Hg2Zn2STe3 (space group Cm), (010) surface, 6.5 Å film by r²SCAN => calculated band gap 1.71 eV
K2SBr5Cl (space group I4mm) by HSE06 => calculated band gap 2.29 eV
Ta3Au (space group P4/mmm), (110) surface, 4.8 Å film by PBEsol => calculated band gap 0.00 eV [observed: bulk Ta3Au (A15, Pm-3n): band gap = 0 eV (a metal, no gap)]
Hf3ZrTiSe10 (space group Cm), ultrathin sheet, 2 layers by r²SCAN+D3(BJ) => calculated band gap 0.42 eV
CoPSe (space group Pbca), (001) face, 11.1 Å film by HSE06 => calculated band gap 1.14 eV
Li2GeS3 (space group Imm2) by HSE06 => calculated band gap 2.35 eV
ZrCuSi (space group Pnma) by r²SCAN+SOC => calculated band gap 0.00 eV
FeIn2Se4 (space group I-42m), (101) face, 15.4 Å film by MS-B86bl => calculated band gap 0.23 eV
TaCrAlC (space group P63mc) by mBEEF => calculated band gap 0.00 eV
Mg5VO6 (space group C2/m), (010) face, 13.4 Å film by r²SCAN => calculated band gap 0.00 eV
HfFeNiSi2 (space group I-4m2), (100) face, 7.4 Å film by HISS => calculated band gap 0.00 eV
ZrS3 (space group P21/m) by MN12-SX => calculated band gap 2.15 eV [observed: optical gap = 2.2 eV (ZrSe3 type, optical absorption)]
AcGaF6 (space group R-3m), (11-20) face, 10.7 Å film by GAM => calculated band gap 6.21 eV
BaAgAsTe3 (space group P21/m) by rev-vdW-DF2 (remark: doubtful: the gap is so narrow that the bands may be crossed or inverted) => calculated band gap 0.06 eV
K2HgTe2 (space group C2/m), (010) face, 7.0 Å film by HSE06 => calculated band gap 2.66 eV
Ti2Pd2In (space group P4/mbm), (100) surface, 3.7 Å film by SOGGA => calculated band gap 0.00 eV
Bi2S3 (space group P31c) by DD-RSH-CAM => calculated band gap 1.02 eV [observed: Bi2S3 (orthorhombic, Pnma): band gap = 1.3 eV]
MgSc2Au4In, (11-20)-oriented film, about 12 Å thick ({110} on the underlying cubic axes), with Sn for the outermost In by HSE06 => calculated band gap 0.00 eV
ZnSb2 (space group P21/c) by HSEsol+SOC => calculated band gap 0.74 eV
LiCN4H2O (space group P-1), ultrathin sheet, 1 layer by HSE06+D3 => calculated band gap 5.57 eV
Nb2Pt2S6TeSe (space group Cm) by r²SCAN+rVV10 => calculated band gap 0.00 eV
Y8Si3Ge5O28 (space group P1) by HSE06 => calculated band gap 6.14 eV
Li2TiTeO6 (space group R3) by r²SCAN => calculated band gap 3.36 eV [observed: Li2TiTeO6 (Pnn2): band gap = 3.67 eV]
IrCo (space group P-6m2) by HISS => calculated band gap 0.00 eV